| crystal | symmetry | system | functional | remark | result | measured |
|---|---|---|---|---|---|---|
| zinc(II) selenide | - | biaxial ε∥ = +3%, (111) plane | PBE | doubtful | static dielectric constant κ 11.7 | unstrained ZnSe (F-43m): static permittivity 9.2 (300 K) |
| AlY6Li | P-6m2 | - | r²SCAN | - | density of states within about 0.2 eV of the Fermi energy 1.183 states/eV per atom | - |
| ScBi2FeO6 | R3 | +3% biaxial strain in the (0001) plane, other dimensions held | PBEsol | - | average distance from each atom to its closest neighbor 2.069 Å; smallest first-neighbour distance of bismuth 2.242 Å; largest Bi–ligand distance in the first coordination shell 2.628 Å | - |
| copper | - | - | PBEsol | - | volume 11.3 Å³/atom | volume 11.81 Å³/atom (diffraction) |
| TaCu | P4/mmm, no. 123 | - | r²SCAN | - | bulk modulus 189 GPa | - |
| Mn6InGaC2 | P4/mmm, no. 123 | - | MACE-MPA-0 (machine-learned potential) | - | volume 12.1 Å³/atom | - |
| MgZnTe2 | P3m1, no. 156 | biaxial ε∥ = +1.5%, (11-20) plane | HSE06@PBE | - | computed energy gap 2.02 eV | - |
| TlCuO | Pmmm, no. 47 | - | LDA | - | crystal density 8.953 g cm⁻³; average distance from each atom to its closest neighbor 2.086 Å; unit cell dimension a 3.526 Å; lattice parameter b 3.828 Å; length of lattice vector c 3.902 Å; mean Tl-site bond distance (CN = 2) 2.733 Å | - |
| MoSSe | - | 2D form | LDA | doubtful | ionization energy 6.25 eV | - |
| Pt3Ag | Cmmm, no. 65 | - | PBEsol | - | largest Pt–ligand distance in the first coordination shell 2.794 Å | - |
| gamma-Zn3P2O8 | P21/c, no. 14 | -1% axial strain in the [010] direction | LDA | - | hole conductivity effective mass (directional harmonic mean) 1.905 m0 | - |
| CuAu-ordered InGaSb2 | - | - | LDA | - | volume 30.4 Å³/atom | - |